DFT results

RuGe2Al6 in P-62m | DFT-PBEsol | average DOS within approximately ±0.2 eV of the Fermi level: 0.276 states/eV per atom
CuSr2 in Pnnm | DFT-HSE06 | bulk modulus K: 17 GPa
WNb2AlC2 in P3m1 | HSEsol | average DOS within approximately ±0.4 eV of the Fermi level: 0.344 states/eV per atom
CoHf2IrSi4Zr2 in C222 | DFT (LDA) | average DOS within approximately ±0.2 eV of the Fermi level: 0.747 states/eV per atom | spin polarization P close to the Fermi level: -2.17 % | maximum local spin moment: 0.609 μB
AlRh2Zn in P4/mmm | vdW-DF2 | formation energy: -0.85 eV atom⁻¹
AsGeK in R3m | PBEsol on HSE06 bands + SOC | directionally averaged electron mobility at 300 K: 1431 cm²/Vs | basal-plane electron mobility at 300 K: 1737 cm²/Vs | electron mobility parallel to c at 300 K: 818.7 cm²/Vs | 300 K hole mobility μp, avg. over crystal directions: 116.0 cm²/Vs | μh (⊥ c, 300 K): 41.97 cm²/Vs | hole mobility parallel to c at T = 300 K: 264.0 cm²/Vs
Al3BN4 in P-43m, at 3 GPa | HSE06+BSE | n at 589 nm including e–h interaction: 2.216
ZrIr2Ga in I4/mmm | HSE12s | calculated band gap Eg: 0.00 eV
BaAl2SiSn in P3m1 | N12 | average DOS within approximately ±0.2 eV of the Fermi level: 0.300 states/eV per atom
GeHg2P4Sn in I-4, at the lattice parameters of Hg2SnSiP4 | DFT-HSE06 | calculated band gap Eg: 0.77 eV
GaN4Sc2Y in Pm | SevenNet-0 (machine-learned potential) | formation energy: -1.34 eV atom⁻¹
MoPtS3Te in P3m1 | HISS | calculated band gap Eg: 0.00 eV
Al4Ba2Ca2Ga3In in I4mm | DFT-HSE06 | calculated band gap Eg: 0.00 eV
GaO3Si in P-31m, under +0.75% shear between [0001] and [11-20] | BEEF-vdW | strain energy: 0.099 meV/atom | τ_shear: 0.341 GPa
SrRuSn3 in I4mm | DFT-r2SCAN | average DOS within approximately ±0.2 eV of the Fermi level: 0.685 states/eV per atom | free-carrier plasma energy averaged over all directions: 3.687 eV | in-plane Drude plasma frequency: 3.618 eV | Drude ħω_p (c-axis component): 3.821 eV | bulk resistivity × MFP, directional mean: 15.86 10⁻¹⁶ Ω m² | (ρλ)_ab: 15.50 10⁻¹⁶ Ω m²
Hf4S6Se4Sn in P3m1 | HSE06+D3(BJ) | calculated band gap Eg: 1.24 eV
Al4As5Sc in I-4, at the lattice parameters of GaAl4As5 | DFT-r2SCAN | mean nearest-neighbour distance: 2.441 Å | mean distance d_avg of the 4 nearest atoms from the Sc site: 2.589 Å
kotulskite (PdTe), under biaxial strain of -0.5% in the (0001) plane | DFT-r2SCAN | average volume per atom: 21.6 Å³ per atom [expt.: unstrained PdTe (P63/mmc): volume 21.17 Å³/atom (diffraction)]
Al3NP2 in P63mc | DFT-PBEsol | bulk modulus K: 103 GPa
C5Ta2W3 in Amm2 | DFT-r2SCAN | average DOS within approximately ±0.2 eV of the Fermi level: 0.500 states/eV per atom
Ga2Te5 in Cmc21 | DFT (LDA) | electron band mass: 0.28 m0
AgMg4Zr in P4/mmm | DFT-PBEsol | C33: 65.30 GPa | C44: 59.17 GPa | Poisson's ratio (Hill): 0.246 | aggregate compressional wave velocity VP: 5.034 km s⁻¹ | transverse acoustic velocity vT in polycrystalline form: 2.921 km s⁻¹ | Debye temperature from elastic wave velocities: 353.4 K
BBrClI in P21/m, at 2 GPa | HSE06+D3 | calculated band gap Eg: 4.11 eV
AlBa in Pm-3m | DFT-r2SCAN | average DOS within approximately ±0.2 eV of the Fermi level: 0.820 states/eV per atom | mean Fermi velocity ⟨vF⟩: 4.999 10⁵ m/s